DFT results

Co₃Zn₂O₈ (space group No. 186) (-0.5% isotropic strain within the (0001) plane) was studied in GGA-PBEsol, where its maximum local spin moment equals 0.602 μB, its strain energy equals 0.691 meV per atom and its average in-plane stress (tensile positive) equals -1.706 GPa.
Within optB88-vdW, CoCl2 (space group C2/m) (on the lattice of MnCl2) is found to have a maximum local spin moment of 2.496 μB. Experimentally, unstrained CoCl2 (rhombohedral, R-3m) has an ordered moment of 3.1 μB (for Co, neutron diffraction).
Within LDA+U, Ni₂HfTiO₆ (space group No. 146) is found to have a maximum local spin moment of 1.697 μB.
Within GGA-PBE, LuCo₉Ge₂ (space group No. 141) is found to have a maximum local spin moment of 1.210 μB.
orthorhombic iron selenide (space group No. 67) (-1.5% isotropic strain within the (001) plane) was studied in HSE, where its maximum local spin moment equals 3.143 μB.
BaNi2PAs (space group P4mm) (spins alternating (110) planes) was studied in rVV10, where its maximum local spin moment equals 0.105 μB.
Within GGA-PBEsol, Pb₄MnS₂Te₃ (space group No. 12) (+3% equibiaxial strain in (001), other strain components zero) is found to have a maximum local spin moment of 4.227 μB, a strain energy of 13.23 meV per atom and an average in-plane stress (tensile positive) of 2.371 GPa.
Within GGA-PBEsol, CdFe2O4 (space group I41/amd) (-1% biaxial strain in the (001) plane) is found to have a maximum local spin moment of 3.609 μB, a strain energy of 0.862 meV per atom and an average in-plane stress (tensile positive) of -1.113 GPa.
Sr₃ZrTiRuO₉ (space group No. 156) (uniaxial [0001] strain of -1.6%) was studied in HSE (remark: doubtful: the run may have ended in a false, metastable or unconverged electronic or spin state), where its maximum local spin moment equals 1.157 μB.
NaFe₄BiO₈ (space group No. 160) was studied in LAK (remark: not the ground state), where its maximum local spin moment equals 4.129 μB.
Within r²SCAN, CsW₂CrO₇ (space group No. 4) is found to have a maximum local spin moment of 3.730 μB.
Within r²SCAN, Mn₃Ni₂O₇ (space group No. 63) is found to have a maximum local spin moment of 3.850 μB.
Within WC, CuMnSb (space group No. 119) (+2% isotropic strain within the (100) plane) is found to have a maximum local spin moment of 3.912 μB. Experiment gives unstrained CuMnSb (cubic half-Heusler, F-43m) an ordered moment of 3.95 μB (for Mn).
CoF2 (space group P42/mnm) was studied in GGA-PBEsol, where its maximum local spin moment equals 2.683 μB. Experiment gives it an ordered moment of 2.57 μB (rutile, powder, for Co, neutron diffraction).
Sr₂LaRuO₆ (space group No. 148) (+1.5% isotropic strain within the (11-20) plane) was studied in PBE0@PBE, where its maximum local spin moment equals 2.026 μB.
MnHfO3 (space group R3c) (+1.5% biaxial strain in the (0001) plane, other dimensions held) was studied in GGA-PBE, where its maximum local spin moment equals 4.400 μB and its average in-plane stress (tensile positive) equals 5.957 GPa.
YV₂SbO₆ (space group No. 146) was studied in r²SCAN, where its maximum local spin moment equals 2.540 μB.
Within WC, Zn₂Mn₃O₈ (space group No. 12) is found to have a maximum local spin moment of 2.728 μB.
Ti3VO8 (space group Cm) (-2% biaxial strain in the (001) plane) was studied in r²SCAN, where its maximum local spin moment equals 0.961 μB, its strain energy equals 10.88 meV per atom and its average in-plane stress (tensile positive) equals -7.076 GPa.
Ba₂Ni₂VF₁₂ (space group No. 2) was studied in PBE+U, where its maximum local spin moment equals 1.830 μB.
Within PBE+U, CuNiAlF6 (space group P321) is found to have a maximum local spin moment of 1.830 μB.
CeLaSb2Te2 (space group P4mm) (-1.5% uniaxial strain along [100]) was studied in PBE+D3, where its maximum local spin moment equals 0.572 μB.
Within GGA-PBE, Ta₃VS₁₀ (space group No. 99) (2 GPa) (remark: doubtful) is found to have a maximum local spin moment of 0.547 μB.
Y₂MnFeO₆ (space group No. 187) (8 GPa) was studied in GGA-PBEsol (remark: not the ground state), where its maximum local spin moment equals 3.043 μB.
Fe₃AlSi (space group No. 221) was studied in GGA-PBE, where its maximum local spin moment equals 1.760 μB.
NaCoF₄ (space group No. 65) (-1.5% isotropic strain within the (001) plane) was studied in GGA-PBEsol, where its maximum local spin moment equals 3.090 μB, its strain energy equals 2.492 meV per atom and its average in-plane stress (tensile positive) equals -1.466 GPa.
BaPbCrNbO₆ (space group No. 216) was studied in PBE0, where its maximum local spin moment equals 2.821 μB.
Ti₂CoCu (space group No. 123) was studied in WC (remark: doubtful), where its maximum local spin moment equals 0.539 μB.
lead nickel tungstate (space group No. 87) was studied in GGA-PBE, where its maximum local spin moment equals 1.604 μB.
CdNi₂Zn₇O₁₀ (space group No. 156) was studied in PBE+U, where its maximum local spin moment equals 1.720 μB.
PbCNi₃ (space group No. 221) (using the MgCNi₃ cell parameters) was studied in GGA-PBE, where its maximum local spin moment equals 0.000 μB, its Hill-averaged Poisson ratio equals 0.384, its polycrystalline longitudinal elastic wave velocity vl equals 5.437 km/s, its isotropic aggregate VS equals 2.357 km/s and its Debye temperature (elastic) equals 355.0 K.
Within TPSS, Mn₂SeTe (space group No. 187) (+2.4% isotropic strain within the (0001) plane) is found to have a maximum local spin moment of 4.131 μB.